With GGA-PBEsol, we obtain for InBAsSb (space group Pmm2) (at 1.5 GPa) a volume per atom of 21.9 A^3/atom.
When HfO2 (P21/c) is measured, the volume is 11.53 Å³/atom (diffraction). With SevenNet-0 (machine-learned potential), we obtain for anatase HfO₂ (space group I4₁/amd) a volume per atom of 14.2 A^3/atom.
With PET-OMat-S (machine-learned potential), we obtain for AgPd₂Ge (space group Fm3̄m) a volume per atom of 16.0 A^3/atom.
In the lab, Re (P63/mmc) shows a volume of 14.71 Å³/atom (diffraction). With WC, we obtain for hexagonal close-packed Re a volume per atom of 14.7 A^3/atom.
With LDA, we obtain for WCoGe (space group P3112) a volume per atom of 13.0 A^3/atom.
With GGA-PBE, we obtain for Fe₂PtPd (space group P4/mmm) a volume per atom of 13.9 A^3/atom.
Measurements on unstrained TiO2 (P42/mnm) find a volume of 10.39 Å³/atom (300 K, diffraction). Calculations on TiO2 (space group P3221) (+0.75% biaxial strain in the (0001) plane) with LDA yield a volume per atom of 15.4 A^3/atom.
Calculations on KPdIn (space group F4̄3m) (at 1.5 GPa) with LDA yield a volume per atom of 24.8 A^3/atom.
With GGA-PBEsol, we obtain for SrScGeH (space group P6̄m2) a volume per atom of 20.3 A^3/atom.
When unstrained Na2SrV4O12 (P4/nbm) is measured, the volume is 14.77 Å³/atom (diffraction). With MACE-MPA-0 (machine-learned potential), we obtain for Na2SrV4O12 (space group P4/nbm) (-1.5% uniaxial strain along [110]) a volume per atom of 15.6 A^3/atom.
Calculations on ScIn₂N₃ (space group Cmc2₁) (+1% uniaxial strain along [001]) with MACE-MPA-0 (machine-learned potential) yield a volume per atom of 15.7 A^3/atom.
Calculations on TaMoS₂Te₂ (space group P6̄m2) (+1.6% uniaxial strain along [0001]) with vdW-DF-cx yield a volume per atom of 21.8 A^3/atom.